Calculated properties

* rhombohedral ordered MgS0.25Se0.25Te0.5 [#160]: AM05 (remark: doubtful: it includes the strain energy of another functional's geometry) formation energy from the elements -1.0 eV atom⁻¹
* orthorhombic carborundum [#65], 8 GPa: vdW-DF3-opt2 mean atomic volume 14 A^3/atom; vs observed: SiC (24-layer polytype, R3m) at ambient pressure: volume 10.37 Å³/atom (diffraction)
* Mg4RhAg [P4/mmm]: N12 frequency of the lowest Γ-point optical mode (negative values denote imaginary frequencies) 77.67 cm^-1
* Fe3Al [Fm-3m], +2.4% biaxial strain in the (111) plane: LAK mean atomic volume 13 A^3/atom
* tetragonal LaRhP [#109], -0.8% [110] uniaxial strain: DFT (r2SCAN) frequency of the lowest Γ-point optical mode (negative values denote imaginary frequencies) 83.72 cm^-1
* BaSnN2 [I-42d]: DFT-PBEsol frequency of the lowest Γ-point optical mode (negative values denote imaginary frequencies) 97.27 cm^-1, mean electronic dielectric constant ε∞ 6.996, mean long-wavelength refractive index 2.645
* cubic Cs3TeO4F [#215]: DFT (r2SCAN) frequency of the lowest Γ-point optical mode (negative values denote imaginary frequencies) 23.33 cm^-1, mean electronic dielectric constant ε∞ 2.458, mean long-wavelength refractive index 1.568, birefringence Δn (ne − no) 0.000
* triclinic ordered In0.5Ga2.5N2As [#1]: hybrid DFT (HSE06) electronic DOS in a window of about ±0.4 eV centered on the Fermi energy 0.030 states/eV per atom
* tetragonal BaCu2O2 [#141]: DFT-PBEsol mean atomic volume 16 A^3/atom; vs observed: volume 16.48 Å³/atom (diffraction)
* Mo2AuC [R-3m], on the lattice of Nb2AuC: DFT-PBEsol electronic DOS in a window of about ±0.2 eV centered on the Fermi energy 0.700 states/eV per atom, avg. Fermi velocity vF 3.803 10⁵ m/s, Drude ħω_p (rms average over x, y and z) 4.602 eV, Drude plasma frequency for light polarized in the basal plane 4.549 eV, unscreened plasma frequency along c 4.706 eV, direction-averaged ρλ 10.01 10⁻¹⁶ Ω m²
* cubic ZrV4W [#216], 9 GPa: SevenNet-l3i5 (machine-learned potential) frequency of the lowest Γ-point optical mode (negative values denote imaginary frequencies) 88.71 cm^-1
* tetragonal LaIr2B2N [#139], +0.8% [001] uniaxial strain: SevenNet-0 (machine-learned potential) elastic strain energy 0.491 meV per atom, uniaxial normal stress (compression negative) 1.509 GPa
* trigonal CaMg2SbAs [#156]: PET-OMAD-S (machine-learned potential) mean atomic volume 25 A^3/atom
* monoclinic ordered Cs0.5Rb0.5I0.75Br0.25 [#8]: DFT (r2SCAN) mean atomic volume 52 A^3/atom
* tetragonal YAsTe [#129], same cell size and shape as ScAsTe: hybrid DFT (HSE06) calculated band-gap energy 0.0 eV
* Co3NiFe4 [Im-3m]: DFT-PBEsol elastic tensor component C44 138.6 GPa, largest local magnetic moment (spin contribution) 2.713 μB, Poisson's ratio (Voigt–Reuss–Hill average) 0.364